First-principles data

Rb2(NH3)2C2 in C2/m; r2SCAN meta-GGA (remark: without LO-TO splitting); highest phonon wavenumber at q = 0 (without LO–TO splitting): 3310 cm-1
BaLaAgTeSe2 in Cmcm; r2SCAN+rVV10 (remark: without LO-TO splitting); highest phonon wavenumber at q = 0 (without LO–TO splitting): 169 cm-1
Li4TaN3 in Ibca; r2SCAN meta-GGA (remark: without LO-TO splitting); highest phonon wavenumber at q = 0 (without LO–TO splitting): 865 cm-1
IrO6Sr2Zn in I4/m; r2SCAN meta-GGA (remark: without LO-TO splitting); highest phonon wavenumber at q = 0 (without LO–TO splitting): 762 cm-1
elpasolite BiCs2F6K; r2SCAN meta-GGA (remark: has imaginary modes; without LO-TO splitting); highest phonon wavenumber at q = 0 (without LO–TO splitting): 467 cm-1
Ba3O8Sb2 in R-3m; r2SCAN meta-GGA (remark: has imaginary modes; without LO-TO splitting); highest phonon wavenumber at q = 0 (without LO–TO splitting): 772 cm-1
N2O5Zr4 in I4cm; r2SCAN meta-GGA (remark: without LO-TO splitting); highest phonon wavenumber at q = 0 (without LO–TO splitting): 762 cm-1
Bi4MgS7 in Cm; r2SCAN+rVV10 (remark: has imaginary modes; without LO-TO splitting); highest phonon wavenumber at q = 0 (without LO–TO splitting): 338 cm-1
IrLu3O7 in P21/m; r2SCAN meta-GGA (remark: has imaginary modes; without LO-TO splitting); highest phonon wavenumber at q = 0 (without LO–TO splitting): 812 cm-1
NaS4SiY in P21; r2SCAN meta-GGA (remark: without LO-TO splitting); highest phonon wavenumber at q = 0 (without LO–TO splitting): 572 cm-1
CuMn3S8Sn2 in R3m; r2SCAN meta-GGA (remark: without LO-TO splitting); highest phonon wavenumber at q = 0 (without LO–TO splitting): 353 cm-1
LaO9Sr2V3 in C2/m; r2SCAN+U (remark: has imaginary modes; without LO-TO splitting); highest phonon wavenumber at q = 0 (without LO–TO splitting): 737 cm-1
BBaCuNdO5 in P4bm; r2SCAN meta-GGA (remark: without LO-TO splitting); highest phonon wavenumber at q = 0 (without LO–TO splitting): 1250 cm-1
CNTh in C2/m; r2SCAN meta-GGA (remark: without LO-TO splitting); highest phonon wavenumber at q = 0 (without LO–TO splitting): 1895 cm-1
C4CaO12Zn3 in R32; r2SCAN meta-GGA (remark: has imaginary modes; without LO-TO splitting); highest phonon wavenumber at q = 0 (without LO–TO splitting): 1486 cm-1
L12 Al3Tm; r2SCAN meta-GGA (remark: without LO-TO splitting); highest phonon wavenumber at q = 0 (without LO–TO splitting): 290 cm-1
Cl10CoGd6 in P-1; r2SCAN+rVV10 (remark: without LO-TO splitting); highest phonon wavenumber at q = 0 (without LO–TO splitting): 260 cm-1
SrZrSi2O7 in P21/c; r2SCAN meta-GGA (remark: without LO-TO splitting); highest phonon wavenumber at q = 0 (without LO–TO splitting): 1105 cm-1
Ba5O10Ru2 in P63/mmc; r2SCAN meta-GGA (remark: has imaginary modes; without LO-TO splitting); highest phonon wavenumber at q = 0 (without LO–TO splitting): 736 cm-1
Ca3O4Zn in P4/mmm; r2SCAN meta-GGA (remark: has imaginary modes; without LO-TO splitting); highest phonon wavenumber at q = 0 (without LO–TO splitting): 618 cm-1
AgAlF6Sr in P-31c; r2SCAN meta-GGA (remark: has imaginary modes; without LO-TO splitting); highest phonon wavenumber at q = 0 (without LO–TO splitting): 625 cm-1
CH10AlFN2O6P2 in Cmcm; r2SCAN+rVV10 (remark: without LO-TO splitting); highest phonon wavenumber at q = 0 (without LO–TO splitting): 3237 cm-1
Hg3Se2Te in Cc; r2SCAN+rVV10 (remark: without LO-TO splitting); highest phonon wavenumber at q = 0 (without LO–TO splitting): 176 cm-1
Mg2O7S2 in P-1; r2SCAN meta-GGA (remark: without LO-TO splitting); highest phonon wavenumber at q = 0 (without LO–TO splitting): 1254 cm-1
Li5N4Re in Pmmn; r2SCAN meta-GGA (remark: without LO-TO splitting); highest phonon wavenumber at q = 0 (without LO–TO splitting): 963 cm-1
rhombohedral β-copper thiocyanate; r2SCAN meta-GGA (remark: without LO-TO splitting); highest phonon wavenumber at q = 0 (without LO–TO splitting): 2198 cm-1; vs measured: highest zone-centre phonon = 2173 cm⁻¹ (3-layer polytype, powder, Raman)
As3Cd2Ge2P in C2; r2SCAN+rVV10 (remark: without LO-TO splitting); highest phonon wavenumber at q = 0 (without LO–TO splitting): 361 cm-1
lithium tetrafluoroaurate in C2/c; r2SCAN meta-GGA (remark: without LO-TO splitting); highest phonon wavenumber at q = 0 (without LO–TO splitting): 589 cm-1
BiTa2O6F in Imma; r2SCAN meta-GGA (remark: has imaginary modes; without LO-TO splitting); highest phonon wavenumber at q = 0 (without LO–TO splitting): 909 cm-1
Ba2HfMgS5 in Cmc21; r2SCAN+rVV10 (remark: without LO-TO splitting); highest phonon wavenumber at q = 0 (without LO–TO splitting): 428 cm-1
potassium perruthenate in I41/a; PBEsol+U (remark: without LO-TO splitting); highest phonon wavenumber at q = 0 (without LO–TO splitting): 889 cm-1
gadolinium aluminate in Imma; r2SCAN meta-GGA (remark: has imaginary modes; without LO-TO splitting); highest phonon wavenumber at q = 0 (without LO–TO splitting): 774 cm-1